DFT results

[PET-OMat-S (machine-learned potential)] GeSe2 (Fdd2): energy of formation = -0.27 eV/atom; vs experiment: GeSe2 (phase not stated): formation enthalpy -90 kJ/mol (298 K)
[SCAN] Pt5S2Se8 (P-3m1, #164) (remark: doubtful: it includes the strain energy of another functional's geometry): energy of formation = -0.47 eV/atom
[DFT (PBEsol)] β-quartz GeO2 (P6222, #180): energy of formation = -1.63 eV/atom; vs experiment: GeO2 (amorphous): formation enthalpy -129.08 kcal/mol
[PET-OMat-S+D3(BJ) (machine-learned potential)] TiZr3Se8 (Pmm2, #25), nanosheet, 1 layer: energy of formation = -1.05 eV/atom
[DFT (r2SCAN)] In2Pt3 (P63/mmc, #194) (remark: doubtful: it includes the strain energy of another functional's geometry): energy of formation = -0.58 eV/atom
[DFT (r2SCAN)] SnCa3H2 (Cmcm, #63) (remark: doubtful: it includes the strain energy of another functional's geometry): energy of formation = -0.74 eV/atom
[PET-MAD-S 1.6 (machine-learned potential)] Al3Ga2P3As2 (R3m, #160): energy of formation = -0.60 eV/atom
[DFT (PBE)] TiZrCS (R3m, #160): energy of formation = -1.25 eV/atom
[DFT (r2SCAN)] NaAgPdH4 (I-4m2): energy of formation = -0.06 eV/atom
[DFT (PBEsol)] Hf2GeSiO8 (Imm2): energy of formation = -2.76 eV/atom
[DFT (PBEsol)] Cu4SiGeO8 (I-4m2, #119): energy of formation = -1.16 eV/atom
[DFT (PBEsol)] Nb3TaN4 (Imm2, #44): energy of formation = -1.37 eV/atom
[MACE-MPA-0 (machine-learned potential)] Nb2Se8I (I422, #97): energy of formation = -0.59 eV/atom
[PET-MAD-S 1.6 (machine-learned potential)] 2H-WTe2 (remark: doubtful: it includes the strain energy of another functional's geometry): energy of formation = -0.07 eV/atom; vs experiment: WTe2 (Pmn21): formation enthalpy -38 kJ/mol (single crystal, 298.15 K, fluorine combustion calorimetry)
[rev-vdW-DF2] GaIn2Pt3La3 (Amm2, #38) (remark: doubtful: it includes the strain energy of another functional's geometry): energy of formation = -0.97 eV/atom
[PET-OMAD-S (machine-learned potential)] AlInSc2N4 (C2/m, #12): energy of formation = -1.26 eV/atom
[DFT (PBE)] Cs2LiGaCl6 (R-3m): energy of formation = -1.85 eV/atom
[LAK] Cd4ZnMgO6 (Cm, #8) (remark: doubtful: it includes the strain energy of another functional's geometry): energy of formation = -1.69 eV/atom
[LAK] CoRuSi (P-62m, #189) (remark: doubtful: it includes the strain energy of another functional's geometry): energy of formation = -0.24 eV/atom
[PBE+D3(BJ)] WCTe (Cmc21): energy of formation = 0.58 eV/atom
[DFT (PBE)] TiSe (Pnma, #62) (remark: doubtful: it includes the strain energy of another functional's geometry): energy of formation = -1.10 eV/atom; vs experiment: TiSe (phase not stated): formation enthalpy -222 kJ/mol, or -1.15 eV/atom (298.15 K, provisional value, uncertainty 42 kJ/mol, phase homogeneity range uncertain, calorimetry)
[PET-OMat-S (machine-learned potential)] GeSi2C2Sn (P3m1, #156): energy of formation = 0.46 eV/atom
[LAK] Ta3Sb (Pm-3n, #223): energy of formation = -0.13 eV/atom
[DFT (PBEsol)] AsSbSeTe2 (Imm2, #44): energy of formation = 0.04 eV/atom
[rSCAN] ZrHfS2TeSe (C2, #5) (remark: doubtful: it includes the strain energy of another functional's geometry): energy of formation = -1.21 eV/atom
[PBE+D4] orthorhombic Bi2Se3 (Pnma, #62) (remark: doubtful: it includes the strain energy of another functional's geometry): energy of formation = -0.36 eV/atom; vs experiment: Bi2Se3 (R-3m): formation enthalpy -33.9 kcal/mol (298 K, vapour pressure)
[DFT (PBEsol)] AlGaN2 (R3m, #160): energy of formation = -1.06 eV/atom
[DFT (PBE)] PbZrBa2O6 (Fm-3m, #225) (remark: doubtful: it includes the strain energy of another functional's geometry): energy of formation = -2.46 eV/atom
[SevenNet-0+D3(BJ) (machine-learned potential)] ZrTiO4 (Pmmm): energy of formation = -3.18 eV/atom; vs experiment: ZrTiO4 (alloy, Pbcn): formation enthalpy -2024 kJ/mol (298 K, oxide-melt solution calorimetry)
[DFT (PBE)] Sn2Ge2C (Cm, #8): energy of formation = 0.50 eV/atom
[DFT (r2SCAN)] Mg2Cs2Br3I3 (P-6m2, #187) (remark: doubtful: it includes the strain energy of another functional's geometry): energy of formation = -1.81 eV/atom
[DFT (r2SCAN)] ZrW2NbSi4 (Pm, #6): energy of formation = -0.34 eV/atom